{"formula": "SnGeSc4S8", "sg": "#160", "xc": "HSE06", "volume per atom [A^3/atom]": 23}
{"formula": "MoP", "sg": "#187", "xc": "r²SCAN+D3(BJ)", "volume per atom [A^3/atom]": 14, "experiment": "volume = 14.35 Å³/atom (diffraction)"}
{"formula": "V2PdAuS4", "sg": "#162", "xc": "PBEsol", "volume per atom [A^3/atom]": 16}
{"formula": "BiAs7S12", "sg": "#6", "xc": "rVV10", "volume per atom [A^3/atom]": 23}
{"formula": "SrPtF6", "sg": "#225", "case": "(001) in-plane biaxial strain of +3%", "xc": "SevenNet-0 (machine-learned potential)", "volume per atom [A^3/atom]": 22}
{"formula": "WCu2Zn", "sg": "P4/mmm", "xc": "PBEsol", "volume per atom [A^3/atom]": 13}
{"formula": "CdHg4SeTe4", "sg": "Imm2", "case": "-2% biaxial strain in the (001) plane", "xc": "MACE-MPA-0 (machine-learned potential)", "volume per atom [A^3/atom]": 35}
{"formula": "phenacite-type Zn2GeO4", "xc": "PBEsol", "volume per atom [A^3/atom]": 13, "experiment": "volume = 13.41 Å³/atom (diffraction)"}
{"formula": "Ca2LaPt2PdGa3", "sg": "Amm2", "xc": "r2SCAN", "volume per atom [A^3/atom]": 20}
{"formula": "V7Mo2", "sg": "#12", "case": "4 GPa", "xc": "optB88-vdW", "volume per atom [A^3/atom]": 14}
{"formula": "NaAgZn2F6", "sg": "P4/mmm", "xc": "HSE06", "volume per atom [A^3/atom]": 13}
{"formula": "Hf3Zr3PtPd", "sg": "#146", "xc": "HSE06", "volume per atom [A^3/atom]": 20}
{"formula": "ordered GaP0.5As0.5", "sg": "#8", "case": "(010) in-plane biaxial strain of +3%", "xc": "LDA", "volume per atom [A^3/atom]": 22}
{"formula": "C2H8MgN2O4S2", "sg": "#14", "case": "8 GPa", "xc": "rVV10", "volume per atom [A^3/atom]": 9}
{"formula": "CrAg5", "sg": "C2/m", "xc": "r2SCAN", "volume per atom [A^3/atom]": 17}
{"formula": "C4H5N3O2", "sg": "#1", "xc": "HSE06+D3", "volume per atom [A^3/atom]": 10, "experiment": "volume = 9.69 Å³/atom (105 K, diffraction)"}